Calculated properties

r2SCAN run on Nb3Se4 (P63/m), P at the Se position (P_{Se}) (6-fold site), substituted fraction x = 1/24 finished: a = 10.06 angstrom, c-axis lattice parameter = 3.481 angstrom, mean dopant-site bond length (CN = 6) = 2.616 angstrom, lattice volume change on a per-atom basis = -0.996 %
HSE06 run on YCuSe2 (P3m1) finished: a = 4.091 angstrom, c-axis lattice parameter = 6.444 angstrom, density = 5.519 g/cm³, mean nearest-neighbour distance = 2.540 angstrom, shortest interatomic distance = 2.438 angstrom [experimental value: YCuSe2 (trigonal, P-3): density = 5.57 g/cm³ (X-ray)]
r2SCAN run on Rh3W (P63/mmc), Ti at the W position (Ti_{W}), substituted fraction x = 1/6 finished: a = 5.459 angstrom, c-axis lattice parameter = 4.344 angstrom, mean dopant-site bond length (CN = 12) = 2.718 angstrom, lattice volume change on a per-atom basis = -0.155 %
r2SCAN run on ilmenite-type VCuO3 (R-3), Ga at the Cu position (Ga_{Cu}), substituted fraction x = 1/8 finished: a = 4.959 angstrom, c-axis lattice parameter = 13.88 angstrom, mean dopant-site bond length (CN = 6) = 2.013 angstrom, lattice volume change on a per-atom basis = -0.402 %
r2SCAN run on Tl2Li5 (R-3m), In at the Tl position (In_{Tl}), substituted fraction x = 1/8 finished: a = 4.679 angstrom, c-axis lattice parameter = 20.25 angstrom, mean dopant-site bond length (CN = 14) = 3.064 angstrom, lattice volume change on a per-atom basis = -0.153 %
r2SCAN run on Fe2SrNAs (Cmcm), Ni at the As position (Ni_{As}), substituted fraction x = 1/6 finished: a = 3.857 angstrom, lattice constant b = 11.16 angstrom, c-axis lattice parameter = 7.265 angstrom, mean dopant-site bond length (CN = 6) = 2.431 angstrom, lattice volume change on a per-atom basis = 10.76 %
r2SCAN run on Hf3Ge2 (P4/mbm), Au at the Ge position (Au_{Ge}), substituted fraction x = 1/12 finished: a = 7.151 angstrom, c-axis lattice parameter = 3.695 angstrom, mean dopant-site bond length (CN = 9) = 2.826 angstrom, lattice volume change on a per-atom basis = 0.779 %
r2SCAN run on tetragonal tungstia (P4/ncc), Al at the W position (Al_{W}), substituted fraction x = 1/8 finished: a = 5.258 angstrom, c-axis lattice parameter = 7.882 angstrom, mean dopant-site bond length (CN = 5) = 1.866 angstrom, lattice volume change on a per-atom basis = 0.624 %
r²SCAN+rVV10 run on orthorhombic PdS2 (Pbca) finished: a = 5.479 angstrom, lattice constant b = 5.560 angstrom, c-axis lattice parameter = 7.511 angstrom, density = 4.952 g/cm³, mean nearest-neighbour distance = 2.164 angstrom, mean interlayer spacing ⟨d⟩ = 3.756 angstrom [experimental value: a = 5.46, b = 5.541, c = 7.531 Å (powder, on the paper's own axes), density = 4.71 g/cm³ (orthorhombic)]
PBEsol run on InGa3AlSb5 (P1) finished: a = 4.387 angstrom, lattice constant b = 6.198 angstrom, c-axis lattice parameter = 11.60 angstrom
r2SCAN run on CuH3NCl (I213) finished: a = 8.363 angstrom [experimental value: a = 8.414 Å (146 K, diffraction)]
HSE06 run on Zn4Cu8Si4TeSe15 (P1) finished: a = 9.450 angstrom, lattice constant b = 9.464 angstrom, c-axis lattice parameter = 10.17 angstrom
r²SCAN+D3(BJ) run on Pt3SnS4Se4 (P-3m1), P at the S position (P_{S}) (site 1 of 2), substituted fraction x = 1/16 finished: a = 3.670 angstrom, c-axis lattice parameter = 21.14 angstrom, mean dopant-site bond length (CN = 3) = 2.404 angstrom, lattice volume change on a per-atom basis = -1.623 %
r2SCAN run on K2RbCsCl4 (P2/m) finished: a = 8.008 angstrom, lattice constant b = 4.614 angstrom, c-axis lattice parameter = 8.075 angstrom
r2SCAN run on In3Pt2 (P-3m1), Al at the Pt position (Al_{Pt}), substituted fraction x = 1/12 finished: a = 4.605 angstrom, c-axis lattice parameter = 5.545 angstrom, mean dopant-site bond length (CN = 11) = 2.905 angstrom, lattice volume change on a per-atom basis = 1.220 %
r2SCAN run on In2Sc3Y3N8 (Pm) finished: a = 6.608 angstrom, lattice constant b = 3.325 angstrom, c-axis lattice parameter = 9.974 angstrom
PBEsol run on SnInBr3 (R3c) finished: a = 7.965 angstrom, c-axis lattice parameter = 19.71 angstrom
r2SCAN run on Al6CuNi2Rh3 (C2/m), Ag at the Rh position (Ag_{Rh}) (site 1 of 2), substituted fraction x = 1/9 finished: a = 8.372 angstrom, lattice constant b = 5.899 angstrom, c-axis lattice parameter = 6.615 angstrom, mean dopant-site bond length (CN = 8) = 2.617 angstrom, lattice volume change on a per-atom basis = 1.112 %
PBEsol run on Ag3Au2, thin film exposing the (0001) face, ~12 Å slab cut parallel to the {111} planes of the cubic parent structure finished: a = 2.879 angstrom, mean nearest-neighbour distance = 2.865 angstrom, distance between the outermost atomic planes = 9.342 angstrom
PBEsol run on TiPt3, (100) film, about 8 Å thick finished: a = 3.878 angstrom, lattice constant b = 7.904 angstrom, mean nearest-neighbour distance = 2.636 angstrom, distance between the outermost atomic planes = 5.850 angstrom
r²SCAN+D3(BJ) run on Mo2SSe2Te (P-6m2), P at the S position (P_{S}), P doping level: 12.5% finished: a = 3.328 angstrom, c-axis lattice parameter = 26.06 angstrom, mean dopant-site bond length (CN = 3) = 2.439 angstrom, lattice volume change on a per-atom basis = -0.353 %
r2SCAN run on AuAgRhY3Mg3 (P-6) finished: a = 7.582 angstrom, c-axis lattice parameter = 4.032 angstrom, density = 6.183 g/cm³, mean nearest-neighbour distance = 2.849 angstrom, average distance from Au to its 6 nearest neighbors = 2.757 angstrom
r2SCAN run on kesterite CZGeS (I-4), Be at the Zn position (Be_{Zn}), substituted fraction x = 1/4 finished: a = 5.283 angstrom, c-axis lattice parameter = 10.42 angstrom, mean dopant-site bond length (CN = 4) = 2.146 angstrom, lattice volume change on a per-atom basis = -1.894 %
r2SCAN run on Ir3Rh5Co8 (P3m1) finished: a = 2.639 angstrom, c-axis lattice parameter = 33.51 angstrom
r2SCAN run on Sn5Cu4Au2Pd (P3m1), Li at the Cu position (Li_{Cu}) (site 1 of 4), substituted fraction x = 1/12 finished: a = 4.164 angstrom, c-axis lattice parameter = 15.53 angstrom, mean dopant-site bond length (CN = 8) = 2.729 angstrom, lattice volume change on a per-atom basis = 0.545 %
r2SCAN run on Ga2CuSc (P4/mmm), Nb at the Sc position (Nb_{Sc}), substituted fraction x = 1/8 finished: a = 3.986 angstrom, c-axis lattice parameter = 3.948 angstrom, mean dopant-site bond length (CN = 12) = 2.786 angstrom, lattice volume change on a per-atom basis = -1.229 %
r2SCAN run on Pt3Rb2Se4 (Fmmm), Cl at the Se position (Cl_{Se}), Cl doping level: 6.25% finished: a = 6.545 angstrom, lattice constant b = 11.36 angstrom, c-axis lattice parameter = 13.52 angstrom, mean dopant-site bond length (CN = 3) = 2.911 angstrom, lattice volume change on a per-atom basis = 0.151 %
PBEsol run on InTi2N MAX phase, Ba at the Ti position (Ba_{Ti}), substituted fraction x = 1/16 finished: a = 3.111 angstrom, c-axis lattice parameter = 14.23 angstrom, mean dopant-site bond length (CN = 3) = 2.551 angstrom, lattice volume change on a per-atom basis = 6.418 %
PBEsol run on MoV2, thin film exposing the (110) face, approximately 11 Å thick finished: a = 4.259 angstrom, lattice constant b = 9.026 angstrom, mean nearest-neighbour distance = 2.537 angstrom, distance between the outermost atomic planes = 8.525 angstrom
r2SCAN run on Al (I4/mmm) finished: a = 2.812 angstrom, c-axis lattice parameter = 4.026 angstrom
PBEsol run on Fe8Mn3Si5 (Pm-3m), Ge at the Si position (Ge_{Si}) (site 3 of 3), Ge doping level: 10% finished: a = 5.518 angstrom, mean dopant-site bond length (CN = 8) = 2.411 angstrom, lattice volume change on a per-atom basis = 0.685 %
PBEsol run on Hf2Cr2C3 (C2/m) finished: a = 10.66 angstrom, lattice constant b = 3.076 angstrom, c-axis lattice parameter = 5.176 angstrom, density = 10.39 g/cm³, mean nearest-neighbour distance = 2.024 angstrom, conventional-cell β = 110.6 degrees